DFT results

Experiment gives C6H4F8N2O6 (P-1) a volume of 11.69 Å³/atom (293 K, diffraction). At the r²SCAN+rVV10 level, C$_{6}$H$_{4}$F$_{8}$N$_{2}$O$_{6}$ (space group P-1) shows an atomic volume of 10 Å3/atom.